Calculated properties

[HSE06] Cu₂NaPSe₄ (space group I-42m, tetragonal): conduction-band effective mass = 0.20 m_0
[LDA] GeSiC2 (space group R3m): V/N = 11 Å3/atom
[LAK] Hf2NbV5S12 (space group P1) (remark: doubtful: it includes the strain energy of another functional's geometry): E_mix (ref. HfNb₃S₆ and HfV₃S₆, both R-3) = 2.502 meV per atom
[r²SCAN] PbAg₂Se₂Te (space group Cmc2₁, orthorhombic), on the lattice of Ag2SnSe2Te: DOS near E_F (about ±0.4 eV) = 0.347 states/eV per atom
[GGA-PBEsol] W₃Mo (space group Immm, orthorhombic), on the lattice of TaW3 (remark: without LO-TO splitting): top zone-centre optical mode = 238 cm⁻¹
[GFN1-xTB (tight binding)] Ga₂InBP₄ (space group R3m, rhombohedral), +1% biaxial strain in the (0001) plane: V/N = 21 Å3/atom
[MACE-MPA-0 (machine-learned potential)] RuNiLaSi₂ (space group I-4m2, tetragonal) (remark: without LO-TO splitting): top zone-centre optical mode = 329 cm⁻¹
[HSE06] NbScO₄ (space group I4₁/a, tetragonal), on the lattice of YNbO4: computed min. direct gap = 5.068 eV [experimental value: unstrained NbScO4 (monoclinic wolframite-type, P2/c): band gap 4.8 eV (powder, UV-vis diffuse reflectance)]
[PBEsol+DMFT] Co₂ScBSi (space group Fmm2, orthorhombic): computed energy gap = 0.0 eV
[GGA-PBEsol] VMoSi4 (space group C2/m): E_form = -0.6 eV atom⁻¹
[r2SCAN+D3(BJ)-ATM] Sc₃YO₈ (space group Cm, monoclinic), -0.8% biaxial strain in the (010) plane: computed energy gap = 4.0 eV
[r²SCAN] ε-InAu₃, +1.5% biaxial strain in the (001) plane: computed energy gap = 0.0 eV
[HSE06] BiLiCl₆ (space group P312, trigonal): E_form = -0.8 eV atom⁻¹
[SOGGA] CdCs₂Cl₂Br₂ (space group I4/mmm, tetragonal): computed min. direct gap = 3.089 eV
[r²SCAN] ZnMg₃SeTe₃ (space group R3m, rhombohedral) (remark: without LO-TO splitting): top zone-centre optical mode = 308 cm⁻¹
[HISS] Ni₃Si (space group Fm-3m, cubic) (remark: without LO-TO splitting): top zone-centre optical mode = 320 cm⁻¹